| crystal | symmetry | lab value | method | result |
|---|---|---|---|---|
| ScMg2Co intermetallic | #99 | - | DFT-r2SCAN | Co quadrupolar coupling magnitude 27.8 MHz; highest ν_NQR(Co) 5.95 MHz |
| gadolinium palladium oxide (GdPd2O4) | #88 | - | DFT-r2SCAN | minimum palladium–oxygen bond distance d_min 2.00 Å; minimum gadolinium–oxygen bond distance d_min 2.36 Å |
| Zr2Co3Ru | R-3m | - | DFT-r2SCAN | mean atomic volume 14.7 Å³/atom |
| Ti4AlGeC2 | #187 | - | DFT-r2SCAN | minimum titanium–carbon bond distance d_min 2.11 Å; minimum titanium–germanium bond distance d_min 2.74 Å; minimum titanium–aluminum bond distance d_min 2.87 Å |
| hafnium silicide (HfSi2) | #70 | HfSi2 (Cmcm): plasma energy = 1.5 eV (Drude parameters from optical data collated by Nava et al.) | DFT-r2SCAN | ω_p 5.90 eV; root mean square (RMS) electron velocity on the Fermi surface 8.57 ×10⁵ m/s; ρλ 12.6 ×10⁻¹⁶ Ω m²; minimum plasma energy ħω_p 5.56 eV; maximum plasma frequency 6.19 eV; figure of merit ρλ along the optimal transport axis 10.9 ×10⁻¹⁶ Ω m² |
| EuB2Se4 | #97 | - | DFT-r2SCAN | μ_Eu 6.91 Bohr magnetons |
| lithium neptunium tin selenide (Li2NpSn3Se6) | #12 | - | DFT-HSE06 | theoretical energy gap 1.04 eV |
| calcium niobium oxide (Ca2Nb2O7) | #2 | - | DFT-r2SCAN | mean Ca Bader volume 12.3 Å³; mean Nb Bader volume 11.0 Å³; mean O Bader volume 16.6 Å³ |